crystal; space group; system; theory; remark; result; observed
zincblende CdS; -; -; MACE-MPA-0 (machine-learned potential); -; volume 26.3 Å^3/atom; volume = 24.81 Å³/atom (diffraction)
Hf3ZrN4; Pm-3m; -; PET-OMat-S (machine-learned potential); -; volume 11.8 Å^3/atom; -
CdMg₃Zn₂Se₆; No. 156; -; SevenNet-0 (machine-learned potential); -; volume 26.4 Å^3/atom; -
AlB2-type HfB₂; -; -; GGA-PBEsol; -; "unit-cell edge length a 3.127 Å; unit-cell parameter c 3.449 Å; ρ 11.38 g/cm3; mean distance to the closest neighbouring atom 2.036 Å; average bond length from Hf to its 12 closest atoms 2.496 Å"; a = 3.137, c = 3.468 Å (AlB2 type, polycrystal, X-ray diffraction), density = 11.2 g/cm³ (ceramic, bulk density)
PdNi₂; No. 139; (101) face, slab thickness = 12.9 Å; LDA; -; work function φ 4.76 eV; -
HfSiO₄; No. 141; -; GGA-PBEsol; -; "unit-cell edge length a 6.561 Å; unit-cell parameter c 5.961 Å; ρ 7.003 g/cm3; mean distance to the closest neighbouring atom 1.710 Å; average bond length from Hf to its 8 closest atoms 2.176 Å"; a = 6.581 Å (zircon type (hafnon), synthetic), density = 6.97 g/cm³ (hafnon (zircon type))
high-temperature tetragonal NbPO₅; -; V(Nb)⁰, supercell of 28 atoms; SCAN; -; "cell spin magnetic moment 5 Bohr magnetons; largest single-site spin moment (m_max) 1.037 Bohr magnetons"; -
Cu₂SnS₃; No. 9; (010) face, slab thickness = 11.4 Å; GGA-PBEsol; -; "mean distance to the closest neighbouring atom 2.276 Å; vertical distance between the film's topmost and bottommost nuclei 9.863 Å; shortest interatomic distance d_min 2.191 Å"; -
TiSnSe₄; No. 164; vanadium incorporated on the Ti sublattice, biaxial ε_∥ = +1% on (0001), doping level 1/4; PBE+D3(BJ); -; substitutional energy 1.70 eV; -
SnGeSb₄Te₈; No. 2; Sb(Te)⁰ (site 1 of 4), supercell of 28 atoms; GGA-PBEsol; -; "average outward displacement of the defect's nearest neighbors -0.060 Å; max. displacement of host atoms 0.104 Å"; -
Mo2S3Se; P3m1; neutral Mo vacancy (next to 6 S), 24-atom cell; PBE+D3(BJ); doubtful: the moment doesn't fit the electron count, so bands are partly filled on this k-mesh; "cell spin magnetic moment 1.811 Bohr magnetons; largest single-site spin moment (m_max) 0.250 Bohr magnetons"; -
Zr2TiSnN4Cl4; Fmm2; sheet, 3 layers; PBE+D3(BJ); doubtful; EA 5.30 eV; -
TaW₃; No. 65; (010) face, slab thickness = 4.5 Å; GGA-PBEsol; -; "mean distance to the closest neighbouring atom 2.601 Å; vertical distance between the film's topmost and bottommost nuclei 2.341 Å; shortest interatomic distance d_min 2.543 Å"; -
HfSeS; No. 8; -; r²SCAN+D3(BJ); -; volume 23.8 Å^3/atom; -
FeTeS; No. 31; -; GGA-PBEsol; -; "ρ 7.189 g/cm3; mean distance to the closest neighbouring atom 2.329 Å; unit-cell edge length a 3.610 Å; unit cell dimension b 4.776 Å; unit-cell parameter c 5.773 Å; average bond length from Te to its 3 closest atoms 2.457 Å"; -
SrSi2; P4332; -; optB86b-vdW; doubtful: it includes the strain energy of another functional's geometry; ΔE_f -0.41 eV/atom; SrSi2 (I41/amd): formation enthalpy = -120.9 kJ/mol (298 K, Knudsen effusion mass spectrometry and weight loss)